Benchmark for RbBF4 (Pnma)

Volume
- calculated, r²SCAN: 15.13 Å³/atom
- calculated, r²SCAN+rVV10: 14.53 Å³/atom
- experiment: 15.61 Å³/atom (diffraction)

Formation energy
- calculated, r²SCAN+rVV10: -3.286 eV/atom
- calculated, r²SCAN: -3.255 eV/atom
- calculated, the RPA on formation and cohesion (on PBEsol's orbitals): -3.16 eV/atom
- experiment: -1880 kJ/mol, or -3.247 eV/atom (formation enthalpy)